Crystal, Space group, Case, Method, Remark, Work function Φ [eV], expt.
orthorhombic Pt2GeSi, Pmn21, "(100) slab, 3.6 Å film", GGA-PBE, -, 4.72, -
WTe2, -, free-standing 2D crystal, RPBE, -, 4.33, -
orthorhombic TiWSi2, Imm2, "(100) slab, 9.3 Å film", GGA-PBE, -, 3.91, -
trigonal Hf2N2Se, P-3m1, "(10-11) slab, 8.4 Å film", GGA-PBEsol, -, 3.44, -
tetragonal AlCuCo, I4mm, "(110) slab, 10.0 Å film", WC, -, 4.68, -
monoclinic TiHfSi2, P21/m, "(010) slab, 5.6 Å film", GGA-PBE, -, 3.94, -
half-Heusler TaFeSb, F-43m, "(110) surface, 10.4 Å film", LAK, -, 4.09, -
Cu2GaAl2, P3m1, "(11-20) surface, 6.2 Å film", GGA-PBEsol, -, 4.55, -
ScInGaN3, P3m1, "(11-20) surface, 4.8 Å film", r²SCAN, -, 4.62, -
ZrAs2, Pnma, "(010) surface, 5.5 Å film", LDA, -, 4.69, -
β-FeB, -, "(010) slab, 8.8 Å film", RPBE, -, 4.72, FeB (Pnma): work function = 3.6 eV
NbSi2, -, "(0001) slab, about 9 Å thick, with Cr for the outermost Nb", GGA-PBEsol, -, 4.57, -
trigonal TaSiC2, P3m1, "(11-20) slab, 4.8 Å film", GGA-PBE, -, 4.23, -
delafossite PdCoO2, R-3m, "(11-20) surface, 4.2 Å film", GGA-PBE, -, 4.45, "PdCoO2 (R-3m): work function = 7.8 eV (single crystal, (0001) face, scanning tunnelling microscopy)"
InTe, -, "substitutional Cd on the In site (Cd_In) in a sheet, 1 in 18", GGA-PBE, doubtful, 4.94, -
SnSi2O6, C2/c, "(001) surface, 7.7 Å film", GGA-PBEsol, -, 7.49, -